Simulation summary

* ScZr4N4 (space group I4/m), (001) surface: DFT (r2SCAN) WF 2.6 eV
* intermetallic HfNi₄Au (space group F-43m): DFT (r2SCAN) theoretical band gap E_g 0.0 eV
* SrMg6Al2 (space group R-3m): r²SCAN+rVV10 density 2.07 g/cm^3, signed distance to the hull of all other phases (positive above) 151 meV per atom, cohesive energy (E_coh) 2.21 eV atom⁻¹, DOS at the Fermi level 0.32 per eV per atom
* Ag₂In₂TeS₃ (space group C2): DFT (r2SCAN) net magnetization 0.0 μ_B/atom
* intermetallic Ca₂MgCu₂ (space group C2/c): r²SCAN+rVV10 density 3.37 g/cm^3, signed distance to the hull of all other phases (positive above) 21 meV per atom, cohesive energy (E_coh) 2.98 eV atom⁻¹, DOS at the Fermi level 0.53 per eV per atom
* Ti₆Pb₂O (titanium lead oxide) (space group P-3m1), (0001) surface plane: DFT (r2SCAN) energy of fluorine adsorption with the regularized-restored SCAN (r²SCAN) functional -2.967 eV
* stannite Cu₂CdSnS₄: r²SCAN+rVV10 average volume per atom 21 Å³ per atom
* Hg₇In₃₂TcSe₂₄ (mercury indium technetium selenide) (space group P1), (100) surface plane: r²SCAN+rVV10 surface energy 0.4 J/m2
* CaPb3Te4 (space group R-3m): hybrid DFT (HSE06) theoretical band gap E_g 1.4 eV
* Y6GaSe5 (space group C2/m), (131) surface: r²SCAN+rVV10 WF 2.8 eV
* GaAlN2 (space group P3m1), (10-10) surface: band alignment in G0W0 (on r²SCAN's bands) G₀W₀ ionization energy (IE) of the lowest-energy facet 7.19 eV, electron affinity from one-shot GW 2.45 eV
* CsI₅ (cesium iodide) (space group Cmcm), (110) surface plane: r²SCAN+rVV10 surface energy 0.1 J/m2
* Fe₆₄SnSi₆₃ (iron tin silicide) (space group Pm-3m): DFT-PBEsol theoretical band gap E_g 0.0 eV
* Sr₃(BO₃)As (space group P6₃/mmc): an estimate of Eu²⁺'s light (r²SCAN+U ΔSCF and a learned potential's force constants) estimated Stokes shift of the Eu²⁺ emission 0.22 eV, estimated Eu(II) PL linewidth at T = 300 K 196 meV
* Mo₃Cr₃C (molybdenum chromium carbide) (space group Fd-3m): DFT-PBEsol density 8.84 g/cm^3, signed distance to the hull of all other phases (positive above) 57 meV per atom, DOS at the Fermi level 1.12 per eV per atom
* MgZn3O4 (space group Cm): hybrid DFT (HSE06) theoretical minimum direct energy gap 3.06 eV, density 4.96 g/cm^3, signed distance to the hull of all other phases (positive above) 19 meV per atom; vs observed: Mg0.25Zn0.75O (alloy, wurtzite, P63mc): band gap = 3.8 eV (film, 300 K, optical absorption)
* intermetallic Pt₃Au₂ (space group R-3m): DFT (r2SCAN) density 20.15 g/cm^3, signed distance to the hull of all other phases (positive above) 26 meV per atom, cohesive energy (E_coh) 4.75 eV atom⁻¹, DOS at the Fermi level 0.89 per eV per atom
* LaPt₆B₂ (lanthanum platinum boride) (space group R-3m): DFT (r2SCAN) area-averaged γ of the equilibrium crystal shape (ECS) 1.471 J/m2, Wulff area fraction of the main facet family 31 %, Wulff shape flatness 1.11, elongation ratio of the Wulff shape 1, sphericity of the Wulff shape 0.95, formation energy ΔE_f for a 5 nm crystallite -0.549 eV atom⁻¹
* MnVO4 (space group Imma): r²SCAN+U density 4.46 g/cm^3, signed distance to the hull of all other phases (positive above) 5 meV per atom
* ZnBeO₂ (zinc beryllium oxide) (space group I-42d): HSE06 with spin-orbit coupling where it matters, over all directions electron effective mass 0.40 m_0
* Ca₁₆Al₂₃SbO₅₂ (space group I-4): DFT (r2SCAN) density 2.69 g/cm^3, signed distance to the hull of all other phases (positive above) 68 meV per atom, cohesive energy (E_coh) 6.10 eV atom⁻¹
* intermetallic Dy₃Co₂In₂(010) surface (space group Cmmm): RPBE energy of hydrogen adsorption with the revised Perdew–Burke–Ernzerhof (RPBE) functional -0.60 eV
* Zr₂V₂C₃ (zirconium vanadium carbide) (space group C2/m): DFT (r2SCAN) average volume per atom 12 Å³ per atom
* intermetallic ZrMn₄Ni₁₅ (space group P4/mmm): DFT (r2SCAN) incompressibility 189 GPa